DFT results

r²SCAN gives Al3NP2 (#156) (+1.5% isotropic strain within the (0001) plane) a volume per atom of 17.2 Å³/atom. GFN1-xTB (tight binding) gives SnSi7 (#215) (uniaxial [110] strain of +1.5%) a volume per atom of 23.1 Å³/atom. HSE06@PBE gives an atomically thin sheet of tin(IV) selenide a calculated electronic band gap of 1.40 eV. In experiments on unstrained RuAl (Pm-3m), the volume is 13.39 Å³/atom (diffraction). PBEsol predicts that CsCl-type ruthenium monoaluminide (uniaxial [001] strain of -4.5%) has a volume per atom of 13.0 Å³/atom. In the lab, Ba2CuWO6 (I4/m) shows a volume of 13.37 Å³/atom (diffraction). PET-OMat-S (machine-learned potential) predicts that Ba2CuWO6 (#225) has a volume per atom of 13.9 Å³/atom. PBEsol predicts that Si5GeN8 (#6) (uniaxial [100] strain of -0.75%) has a hole effective mass (harmonic mean over directions) of 1.064 m₀, an elastic strain energy of 0.551 meV/atom and a σ_uniaxial (tensile > 0) of -2.064 GPa. PBEsol gives ZrPdGe2Si2 (#5) (remark: doubtful) a DOS near E_F (about ±0.2 eV) of 0.513 states/eV per atom. PET-MAD-S 1.6 (machine-learned potential) gives D0a NbNi3 (-0.75% isotropic strain within the (001) plane) an elastic strain energy of 1.453 meV/atom and a mean in-plane stress (negative in compression) of -2.624 GPa. PET-OMat-S (machine-learned potential) gives W2Mo2Ru3Rh (#6) a lowest optical-branch frequency at the BZ center (negative for an imaginary mode) of 78.25 cm^-1. PBE predicts that In2AlN3 (#164) has a volume per atom of 11.5 Å³/atom. In the lab, PbTe (rocksalt, Fm-3m) shows a smallest direct gap of 0.32 eV (300 K, direct). B3PW91 predicts that lead(II) telluride (#194) (remark: doubtful: the step to a band edge, which was taken from another method's bands, may not hold here) has a calculated lowest direct bandgap of 0.977 eV. WC gives HfZr3O8 (#47) an electron effective mass of 0.83 m₀. PBEsol predicts that AlWCO (#156) has a lowest optical-branch frequency at the BZ center (negative for an imaginary mode) of 112.6 cm^-1. PBEsol predicts that Ga5AlN6 (#157) (+3% isotropic strain within the (0001) plane) has a volume per atom of 11.7 Å³/atom. rVV10 gives Ge5C7 (#25) (remark: doubtful: it includes the strain energy of another functional's geometry) a formation enthalpy of 0.91 eV/atom. PBE+U gives Gd2Mn3Sb4S12 (#8) a maximum local spin moment of 6.870 μ_B. r²SCAN predicts that HfTa4W2C7 (#160) (-1.5% isotropic strain within the (0001) plane) has a lattice strain Δd/d_0 of the (0001) planes of 1.252 %. PBE predicts that RhPd2 (C2/m) (-1.5% uniaxial strain along [100]) has a maximum distance from Rh to its first-shell neighbors of 2.806 Å and a mean lateral strain ε_lat of 0.514 %. LDA predicts that In2SiF6 (#225) has a calculated electronic band gap of 3.36 eV. PBEsol predicts that TaNbCSi (R3m) (remark: doubtful: it includes the strain energy of another functional's geometry) has a formation enthalpy of -0.46 eV/atom. As measured, unstrained InP (zinc blende, F-43m) has a highest zone-centre phonon of 305 cm⁻¹ (single crystal, 300 K, Raman scattering). revPBE predicts that wurtzite indium(III) phosphide (uniaxial [0001] strain of +3%) (remark: without LO-TO splitting) has a top zone-centre optical mode of 293 cm^-1. optB88-vdW predicts that TaMoC2 (P4/mmm) has a DOS near E_F (about ±0.2 eV) of 0.477 states/eV per atom and an average v_F of 6.603 10⁵ m/s. PBE+D3(BJ) predicts that InGaS2 (#187) (+1.5% isotropic strain within the (0001) plane) has an elastic strain energy of 3.177 meV/atom and a mean in-plane stress (negative in compression) of 1.540 GPa. HSE06@PBE predicts that Ga5AlAs6 (#8) (+0.5% isotropic strain within the (001) plane) has a calculated lowest direct bandgap of 1.254 eV.